Simulation summary

Ba2BiTaO6 (I4/m), +1.2% uniaxial deformation along [001]
functional: DFT-LDA
energy relative to the unstrained structure: 1.595 meV atom⁻¹
uniaxial stress (tension positive): 2.845 GPa

K2Sn2AsSb (P3m1), -2% uniaxial strain along [1-100]
functional: PET-OMAD-S+D3(BJ) (machine-learned potential)
volume: 30.9 Å³/atom

rhombohedral Sb2Se3
functional: DFT-LDA
remark: without LO-TO splitting
ω_max(Γ): 208 cm^-1
lab value: Sb2Se3 (Pnma): highest zone-centre phonon 213 cm⁻¹ (at 300 K, by Raman spectroscopy, on a single crystal)

Na3B2V3O12 (P31m)
functional: PBE+U
magnetization M: 0.00 Bohr magnetons per atom

κ-Fe3AlC
functional: SevenNet-l3i5 (machine-learned potential)
lowest optical phonon frequency at Γ (imaginary shown as negative): 116.2 cm^-1

TiIn (P4/mmm), +0.75% uniaxial strain along [100]
functional: DFT (PBEsol)
mean density of states in a window of roughly ±0.2 eV centred on E_F: 0.786 states/eV per atom
average band velocity magnitude at E_F: 3.732 10⁵ m/s
energy relative to the unstrained structure: 0.291 meV atom⁻¹
uniaxial stress (tension positive): 1.148 GPa

ErNiGe (Pnma)
functional: DFT (PBE)
volume: 17.4 Å³/atom

PtPdSe2S2 (P21), +1.5% uniaxial deformation along [100]
functional: rev-vdW-DF2
volume: 21.0 Å³/atom

YSc2In2N5 (Immm), +1.6% (001) biaxial strain, out-of-plane dimension fixed
functional: DFT (PBE)
mean nearest-neighbour distance: 2.315 Å
shortest N nearest-neighbour distance: 2.254 Å
distance from N to its farthest first-shell neighbor: 2.424 Å

RuCo3Si8 (Cmmm)
functional: DFT (PBE)
unit-cell edge length a: 7.617 Å
lattice parameter b: 11.11 Å
length of lattice vector c: 3.799 Å
ρ: 5.191 g/cm3
mean nearest-neighbour distance: 2.325 Å
shortest Co nearest-neighbour distance: 2.286 Å

HfVTi2O8 (Cmm2), +0.5% biaxial strain parallel to (100)
functional: PET-OMat-S (machine-learned potential)
volume: 11.2 Å³/atom

alpha-LiAlO2 (R-3m)
functional: GLLB-SC
computed lowest direct band-gap energy E_dir: 10.25 eV